r²SCAN+rVV10 gives rutile TaO2 (space group P42/mnm) a mean atomic volume of 11.6 Å³ per atom. When TaO2 (I41/a) is measured, the volume is 11.31 Å³/atom (diffraction).